PET-MAD-S 1.6 (machine-learned potential) run on LaTaO4 (Cmc21), +1.5% biaxial strain in the (001) plane finished: strain energy = 4.348 meV/atom, average in-plane normal stress (+ tensile, − compressive) = 3.384 GPa
DFT (PBE) run on δ′-dititanium nitride, (001) in-plane biaxial strain of -1.6% finished: volume = 12.4 Å^3/atom [experiment: unstrained Ti2N (I41/amd): volume = 12.58 Å³/atom (diffraction)]
DFT (PBEsol) run on ZnTe (F-43m) finished: effective mass of electrons = 0.09 m_0 [experiment: electron mass = 0.124 m_e]
SevenNet-l3i5 (machine-learned potential) run on InScSi2O7 (C2, No. 5) finished: formation energy from the elements = -2.70 eV atom⁻¹
DFT-LDA run on Pb3Ge2Si (P3m1) finished: bulk modulus = 49 GPa
DFT-LDA run on Sn2Si4C3Ge3 (Cm, No. 8) finished: mean density of states in a window of roughly ±0.4 eV centred on E_F = 0.153 states/eV per atom
PBE0@PBE run on BaSrZr2O6 (P4/mmm, No. 123), (001) in-plane biaxial strain of -4.5% finished: calculated band gap E_g = 5.84 eV
DFT (PBE) run on alpha-manganese(II) telluride, -1.5% [0001] uniaxial strain finished: mean carrier speed at the Fermi energy = 2.716 10⁵ m/s, largest local spin magnetic moment μ_spin = 3.973 Bohr magnetons, strain energy = 1.025 meV/atom, σ (uniaxial, tension positive) = -0.789 GPa [experiment: unstrained MnTe (NiAs type, P63/mmc): ordered moment = 5 μB (for Mn)]